Simulation summary

Task: estimate the PBEsol result for HfTi2C3 in Immm.
Answer: calculated bandgap 0.00 eV

Task: estimate the HSE06 with spin-orbit coupling result for tetragonal PbCaTe2 in P4/mmm, no. 123.
Answer: calculated bandgap 0.35 eV

Task: estimate the HSE06 result for orthorhombic Ra3Sb4 in Fdd2, no. 43.
Answer: calculated bandgap 0.98 eV

Task: estimate the r2SCAN result for NaAg3O2 in Ibam.
Answer: calculated bandgap 0.96 eV

Task: estimate the HSE06 result for tetragonal CuKO in I4/mmm, no. 139.
Answer: calculated bandgap 2.84 eV

Task: estimate the HSE06 result for triclinic WCu2O4 in P-1, no. 2.
Answer: calculated bandgap 2.35 eV
In the lab, WCu2O4 (P1) shows a band gap of 1.97 eV (powder, diffuse reflectance).

Task: estimate the r2SCAN result for Sc4C3 in I-43d (no spin).
Answer: calculated bandgap 0.58 eV

Q: What does r2SCAN give for orthorhombic CoMo3B3 in Cmcm, no. 63?
A: The calculated bandgap is 0.00 eV.

Task: estimate the HSE06 result for monoclinic MoErO4Cl in C2/m, no. 12 (remark: 4f levels left out).
Answer: calculated bandgap 3.76 eV

Task: estimate the DD-r²SCANH with spin-orbit coupling result for tetragonal Zn2CdMg2S5 in I-4m2, no. 119.
Answer: calculated bandgap 4.12 eV

Q: What does HSE06 give for tetragonal indium(III) sulfide?
A: The calculated bandgap is 1.90 eV.
In experiments on it, the band gap is 2.1 eV (β, indirect).

Task: estimate the HSE06 result for orthorhombic V2MnO5 in Cmcm, no. 63.
Answer: calculated bandgap 2.34 eV

Task: estimate the PBEsol result for V7Cr in I4/mmm.
Answer: calculated bandgap 0.00 eV

Task: estimate the r²SCAN+rVV10 result for Sr2DyRuO6 in C2/m (remark: 4f levels left out).
Answer: calculated bandgap 1.07 eV

Q: What does HSE06 give for cubic ZrBa6O8 in Fm-3m, no. 225?
A: The calculated bandgap is 4.00 eV.

Task: estimate the r2SCAN result for orthorhombic Ga2InN3 in Cmc21, no. 36.
Answer: calculated bandgap 1.39 eV

Q: What does DD-r²SCANH give for tetragonal SmLiSe2 in I41/amd, no. 141 (remark: 4f levels left out)?
A: The calculated bandgap is 2.67 eV.

Q: What does HSE06 give for Li2TeS3 in P21/c?
A: The calculated bandgap is 1.80 eV.
In the lab, it shows a band gap of 1.95 eV (powder, diffuse reflectance).

Q: What does HSE06 give for cubic SnTiBa2O6 in Fm-3m, no. 225?
A: The calculated bandgap is 4.58 eV.

Task: estimate the evGW0 result for Ba3In2O5Cl2 in I4/mmm.
Answer: calculated bandgap 3.62 eV

Task: estimate the HSE06 result for tetragonal Zn2GeSiP4 in I-4, no. 82.
Answer: calculated bandgap 1.88 eV

Q: What does r2SCAN give for orthorhombic Zn2Mg5La in Immm, no. 71?
A: The calculated bandgap is 0.00 eV.

Q: What does HSE06 give for monoclinic LaAsP4 in P21/m, no. 11?
A: The calculated bandgap is 0.62 eV.

Q: What does r2SCAN give for orthorhombic RuGe2 in Cmce, no. 64?
A: The calculated bandgap is 0.00 eV.

Task: estimate the G0W0 with spin-orbit coupling result for orthorhombic ZnCd2Te2Se in Cmc21, no. 36.
Answer: calculated bandgap 1.90 eV

Task: estimate the r2SCAN result for orthorhombic InSc2Se4 in Cmcm, no. 63.
Answer: calculated bandgap 0.00 eV

Q: What does DD-r²SCANH with spin-orbit coupling give for orthorhombic TaThN3 in Pnma, no. 62?
A: The calculated bandgap is 1.35 eV.

Task: estimate the r²SCAN+rVV10 result for UReB4 in Pbam.
Answer: calculated bandgap 0.00 eV

Task: estimate the HSE06 result for monoclinic Mg2Sr2As3 in C2/m, no. 12.
Answer: calculated bandgap 0.99 eV

Q: What does r²SCAN+rVV10 give for cubic ordered GaAs0.75P0.25 in P-43m, no. 215?
A: The calculated bandgap is 1.34 eV.
In the lab, GaAs0.75P0.25 (alloy, F-43m) shows a band gap of 1.72 eV (film, photoluminescence).

Q: What does HSE06 give for orthorhombic CuGeAsTe in Pca21, no. 29?
A: The calculated bandgap is 0.37 eV.

Task: estimate the HSE06 result for tetragonal Nb2CeSr2N6 in I4/mmm, no. 139.
Answer: calculated bandgap 1.61 eV